DFT results

- Mo$_3$WS$_5$Se$_3$ (#156), -1.6% equibiaxial strain in (0001): r2SCAN+rVV10 calculated E$_g$ (direct) 1.703 eV
- InAs (P4/mmm): PBEsol volume per atom 23 Å³ per atom; vs expt.: InAs (F-43m): volume = 27.79 Å³/atom (diffraction)
- PbBrI, nanosheet: PBEsol (remark: doubtful) ionization potential 6.5 eV
- titanium dioxide-II (#60), +1% axial strain in the [001] direction: Buckingham (force field) E$_{strain}$ 0.850 meV per atom, uniaxial normal stress (compression negative) 2.722 GPa
- Cs$_2$O$_6$IBr (#8), -2% equibiaxial strain in (001): PBE0@PBE calculated band gap 5.0 eV
- MgZnSbI (#156): PBEsol lowest optical phonon frequency at Γ (imaginary shown as negative) 30.30 cm-1
- FeVN$_2$Cl$_2$ (#187), ε = +2% along [1-100], all other strain components zero: rev-vdW-DF2 mean nearest-neighbor separation 2.045 Å, distance from iron to the closest atom in its first coordination shell 2.421 Å, largest Fe–ligand distance in the first coordination shell 2.430 Å
- Sr$_2$SnTiO$_6$ (#123), starting from the P4mm structure: SevenNet-0 (machine-learned potential) ΔH$_f$ -2.7 eV per atom
- CaSnO2 (R3m): r2SCAN calculated E$_g$ (direct) 2.741 eV
- TlGaBiI (P63mc): PET-OMAD-S (machine-learned potential) lowest optical phonon frequency at Γ (imaginary shown as negative) 18.19 cm-1
- Ge2Sc2Te5 (P-3m1), +3% uniaxial strain along [1-100]: optB86b-vdW harmonic mean of the directional hole effective masses 0.587 m0
- TiGa$_2$AlP$_4$ (#6), same cell size and shape as InGa$_2$AlP$_4$: LDA calculated band gap 0.0 eV
- Ta$_3$SbSe$_{10}$ (#25): RPBE volume per atom 33 Å³ per atom
- HfNbC$_2$ (#123): PET-OMat-S (machine-learned potential) G$_{Hill}$ 178.1 GPa, polycrystalline Young's modulus (Hill) 434.2 GPa, elastic modulus C$_{11}$ 488.5 GPa, elastic modulus C$_{12}$ 169.7 GPa, elastic modulus C$_{13}$ 112.0 GPa, elastic modulus C$_{33}$ 555.4 GPa
- Lu$_2$RuFeSi$_2$ (#115): PBEsol volume per atom 17 Å³ per atom
- MgAl$_2$ZrO$_6$ (#123): PBEsol (remark: without LO-TO splitting) highest Γ-point phonon frequency 868 cm-1